Calculated properties

Calculations on rutile germanium(IV) oxide (P4_2/mnm, no. 136) (uniaxial [001] strain of +2%) with PET-OMat-S+D3(BJ) (machine-learned potential) yield a cell volume per atom of 9.7 Å3/atom. When unstrained GeO2 (P42/mnm) is measured, the volume is 9.26 Å³/atom (diffraction).